{"formula": "UO3", "sg": "P63/mmc", "experiment": "UO3 (Pm-3m): volume = 17.82 Å³/atom (diffraction)", "xc": "r2SCAN+rVV10", "volume per atom [Å³ per atom]": 15}
{"formula": "Ba4O3I2", "sg": "Ibam", "xc": "DFT-r2SCAN", "volume per atom [Å³ per atom]": 30}
{"formula": "Cs2CaMnF6", "sg": "P4/mmm", "xc": "r2SCAN+U", "volume per atom [Å³ per atom]": 17}
{"formula": "Al3Ti2C4", "sg": "P63/mmc", "xc": "DFT-PBE", "volume per atom [Å³ per atom]": 11}
{"formula": "Ra7Rh2O11", "sg": "I4/mmm", "xc": "DFT-PBEsol", "volume per atom [Å³ per atom]": 18}
{"formula": "Hf2Ta2O9", "sg": "P21/c", "xc": "DFT-r2SCAN", "volume per atom [Å³ per atom]": 10}
{"formula": "Cs2CuAlCl6", "sg": "I-42m", "xc": "DFT-PBE", "volume per atom [Å³ per atom]": 39}
{"formula": "Ag2BaGeS4", "sg": "I-42m", "experiment": "volume = 23.36 Å³/atom (diffraction)", "xc": "DFT-r2SCAN", "volume per atom [Å³ per atom]": 24}
{"formula": "Heusler Pd2MnGe", "sg": "Fm-3m", "xc": "DFT-r2SCAN", "volume per atom [Å³ per atom]": 15}
{"formula": "ZnSrAsH", "sg": "P3m1", "xc": "DFT-r2SCAN", "volume per atom [Å³ per atom]": 19}
{"formula": "MnNa2O4", "sg": "Fddd", "xc": "r2SCAN+U", "volume per atom [Å³ per atom]": 14}
{"formula": "W2Ta2HfC5", "sg": "P3m1", "xc": "DFT-r2SCAN", "volume per atom [Å³ per atom]": 11}
{"formula": "PdTl2I4Br2", "sg": "P21/c", "xc": "r2SCAN+rVV10", "volume per atom [Å³ per atom]": 34}
{"formula": "Ta3LiH8", "sg": "Pm-3m", "xc": "DFT-r2SCAN", "volume per atom [Å³ per atom]": 7}
{"formula": "Pt3Zr3As4", "sg": "I-43d", "xc": "r2SCAN+rVV10", "volume per atom [Å³ per atom]": 18}
{"formula": "YCaCs2Br6", "sg": "P-3m1", "xc": "r2SCAN+rVV10", "volume per atom [Å³ per atom]": 35}
{"formula": "Ta5S2", "sg": "I4/mmm", "case": "nonmagnetic calculation", "xc": "r2SCAN+rVV10", "volume per atom [Å³ per atom]": 17}
{"formula": "NiCo3MnSc", "sg": "R3m", "xc": "DFT-r2SCAN", "volume per atom [Å³ per atom]": 13}
{"formula": "LuAgTe2", "sg": "R-3m", "xc": "r2SCAN+rVV10", "volume per atom [Å³ per atom]": 28}
{"formula": "FeLiCs2F6", "sg": "P-3m1", "xc": "r2SCAN+U", "volume per atom [Å³ per atom]": 17}
{"formula": "LuO2H", "sg": "P21/m", "xc": "r2SCAN+D4", "volume per atom [Å³ per atom]": 10}
{"formula": "Li2ZnB2O5", "sg": "Cmc21", "xc": "DFT-r2SCAN", "volume per atom [Å³ per atom]": 9}
{"formula": "Co21W2B6", "sg": "Fm-3m", "experiment": "volume = 9.97 Å³/atom (diffraction)", "xc": "DFT-r2SCAN", "volume per atom [Å³ per atom]": 10}
{"formula": "Fe2BaO2Se2", "sg": "C2/m", "xc": "DFT-r2SCAN", "volume per atom [Å³ per atom]": 23}